crystal & symmetry & case & theory & remark & result & measured \\
\hline
Hf3Zr5N8 & R-3m & Ti substituting for Zr (site 3 of 3), 1 in 10 & r2SCAN meta-GGA & - & lattice constant a 6.430 Å; lattice constant c 15.76 Å; mean distance from the doped site to its 6 nearest neighbours 2.261 Å; change in volume per atom -1.128 % & - \\
Au8Al intermetallic & I4/mmm & - & DFT (PBEsol) & - & lattice constant a 8.673 Å; lattice constant c 4.011 Å; density 17.64 g/cm³; mean distance to the nearest neighbour 2.827 Å; shortest distance between two atoms 2.808 Å & - \\
zinc indium tin phosphide ZnIn2SnP4 & I-42m & Ti on the In site, sublattice concentration 1/8 & r2SCAN meta-GGA & - & lattice constant a 5.750 Å; lattice constant c 11.60 Å; mean distance from the doped site to its 4 nearest neighbours 2.452 Å; change in volume per atom -0.721 % & - \\
calcium palladium phosphide CaPd2P2 & P2/m & Zr on the Ca site, sublattice concentration 1/6 & r2SCAN meta-GGA & - & lattice constant a 4.061 Å; lattice constant b 4.059 Å; lattice constant c 5.047 Å; mean distance from the doped site to its 16 nearest neighbours 3.103 Å; change in volume per atom -1.284 % & - \\
calcium zirconium oxide Ca2ZrO4 & Pbam & - & HSE06 hybrid DFT & - & lattice constant a 5.711 Å; lattice constant b 9.878 Å; lattice constant c 3.281 Å & - \\
Ti3NTe & Cmcm & Zr on the Ti site (site 2 of 2), sublattice concentration 1/18 & r2SCAN meta-GGA & - & lattice constant a 3.373 Å; lattice constant b 11.29 Å; lattice constant c 8.023 Å; mean distance from the doped site to its 2 nearest neighbours 2.265 Å; change in volume per atom 1.541 % & - \\
lithium lanthanum iron oxide LiLa2FeO6 & R-3 & Pt on the Li site, sublattice concentration 1/4 & r2SCAN meta-GGA & not the ground state & lattice constant a 5.545 Å; lattice constant c 13.24 Å; mean distance from the doped site to its 6 nearest neighbours 1.996 Å; change in volume per atom 4.799 % & - \\
ZrTe & P-6m2 & - & r2SCAN meta-GGA & - & lattice constant a 3.804 Å; lattice constant c 3.872 Å & a = 3.764, c = 3.86 Å (295 K, powder X-ray diffraction) \\
ordered CuIn1.5Ga0.5 & P-4m2 & - & r2SCAN meta-GGA & - & lattice constant a 4.368 Å; lattice constant c 6.169 Å & - \\
zinc aluminum telluride (ZnAl2Te4) & P-42m & Cd on the Zn site, sublattice concentration 1/4 & r2SCAN meta-GGA & - & lattice constant a 5.962 Å; lattice constant c 6.160 Å; mean distance from the doped site to its 4 nearest neighbours 2.814 Å; change in volume per atom 1.559 % & - \\
Pt2AuCu intermetallic & P63/mmc & - & r2SCAN meta-GGA & - & lattice constant a 2.763 Å; lattice constant c 18.18 Å & - \\
Ta3W3Mo & Cm & - & r2SCAN meta-GGA & - & lattice constant a 4.595 Å; lattice constant b 3.210 Å; lattice constant c 15.96 Å & - \\
AgAlSiSe4 & I-4 & Mn on the Ag site, sublattice concentration 1/5 & r2SCAN meta-GGA & - & lattice constant a 5.774 Å; lattice constant c 10.33 Å; mean distance from the doped site to its 4 nearest neighbours 2.535 Å; change in volume per atom -0.625 % & - \\
ordered Cd0.75Zn0.25O & Pmn21 & - & r2SCAN meta-GGA & - & lattice constant a 7.053 Å; lattice constant b 6.116 Å; lattice constant c 5.570 Å & - \\
TiVAl2 & P4/mmm & - & r2SCAN meta-GGA & - & lattice constant a 2.734 Å; lattice constant c 8.036 Å & - \\
Ti2In3 & P4/m & Zr substituting for Ti, 1 in 12 & r2SCAN meta-GGA & - & lattice constant a 6.783 Å; lattice constant c 4.335 Å; mean distance from the doped site to its 12 nearest neighbours 3.089 Å; change in volume per atom 1.046 % & - \\
Mg3Cu8In intermetallic & Cm & - & DFT (PBEsol) & - & lattice constant a 8.504 Å; lattice constant b 4.901 Å; lattice constant c 8.528 Å & - \\
stannite Cu2CdSnS4 & I-42m & Te substituting for Cd, 1 in 4 & r2SCAN meta-GGA & - & lattice constant a 5.633 Å; lattice constant c 10.90 Å; mean distance from the doped site to its 4 nearest neighbours 2.830 Å; change in volume per atom 1.954 % & - \\
Ag2CuAl4 intermetallic & Cm & - & DFT (PBEsol) & doubtful: the k-mesh, or the interpolation on it, may be too coarse & lattice constant a 5.015 Å; lattice constant b 2.904 Å & - \\
SrYIr4 intermetallic & F-43m & Zr on the Y site, sublattice concentration 1/4 & r2SCAN meta-GGA & - & lattice constant a 7.595 Å; mean distance from the doped site to its 16 nearest neighbours 3.133 Å; change in volume per atom -0.717 % & - \\
yttrium palladium germanide YPd2Ge2 & I4/mmm & - & r2SCAN meta-GGA & - & lattice constant a 4.242 Å; lattice constant c 10.12 Å; density 8.154 g/cm³; mean distance to the nearest neighbour 2.615 Å; shortest distance between two atoms 2.424 Å & - \\
dihafnium silicide (Hf2Si) & - & (100) surface slab, ~10 Å thick & DFT (PBEsol) & - & lattice constant a 5.143 Å; lattice constant b 6.511 Å; mean distance to the nearest neighbour 2.678 Å; height between the outermost atoms 8.240 Å & - \\
BaPt2In intermetallic & P63/mmc & - & r2SCAN meta-GGA & - & lattice constant a 4.656 Å; lattice constant c 11.07 Å; density 10.27 g/cm³; mean distance to the nearest neighbour 2.851 Å; shortest distance between two atoms 2.726 Å & - \\
MgY2Al & P4/mmm & Zn substituting for Al, 1 in 8 & r2SCAN meta-GGA & - & lattice constant a 5.198 Å; lattice constant c 3.725 Å; mean distance from the doped site to its 8 nearest neighbours 3.171 Å; change in volume per atom -0.058 % & - \\
tetragonal cupric chromite & I41/amd & Ni on the Cu site, sublattice concentration 1/4 & r2SCAN meta-GGA & doubtful: the cells may differ in a second way, such as a distortion that only some of them made, so their differences needn't come from the stated change & lattice constant a 5.986 Å; lattice constant c 7.952 Å & - \\
LaPdSn intermetallic & P-62m & - & r2SCAN meta-GGA & - & lattice constant a 7.696 Å; lattice constant c 4.218 Å; density 8.382 g/cm³; mean distance to the nearest neighbour 2.961 Å; shortest distance between two atoms 2.835 Å & - \\
KGeCl3 & P21/m & Ga substituting for Ge, 1 in 6 & HSE06 hybrid DFT & - & lattice constant a 5.696 Å; lattice constant b 7.074 Å; lattice constant c 8.140 Å; mean distance from the doped site to its 3 nearest neighbours 2.268 Å; change in volume per atom 0.332 % & - \\
Ag2CdSiS2Se2 & P1 & - & HSE06 hybrid DFT & - & lattice constant a 5.691 Å; lattice constant b 5.694 Å; lattice constant c 7.147 Å; density 4.987 g/cm³; mean distance to the nearest neighbour 2.334 Å; mean distance from Cd to its 4 nearest neighbours 2.633 Å & - \\
Ge8SSe2Te5 & Pm & - & HSE06 hybrid DFT & - & lattice constant a 9.963 Å; lattice constant b 4.063 Å; lattice constant c 11.03 Å & - \\
gupeiite (triiron silicide) & - & Cr on the Si site, sublattice concentration 1/8 & r2SCAN meta-GGA & doubtful & lattice constant a 5.636 Å; mean distance from the doped site to its 8 nearest neighbours 2.445 Å; change in volume per atom 0.771 % & - \\
strontium lanthanum iridium germanide SrLaIr4Ge4 & P4/mmm & As on the Ge site (site 1 of 2), sublattice concentration 1/16 & r2SCAN meta-GGA & - & lattice constant a 4.197 Å; lattice constant c 10.70 Å; mean distance from the doped site to its 5 nearest neighbours 2.523 Å; change in volume per atom 0.037 % & - \\
potassium lead tin selenide K2PbSn2Se4 & C2/m & Sb on the Sn site, sublattice concentration 1/12 & r2SCAN meta-GGA & - & lattice constant a 17.67 Å; lattice constant b 4.236 Å; lattice constant c 8.601 Å; mean distance from the doped site to its 3 nearest neighbours 2.730 Å; change in volume per atom 0.552 % & - \\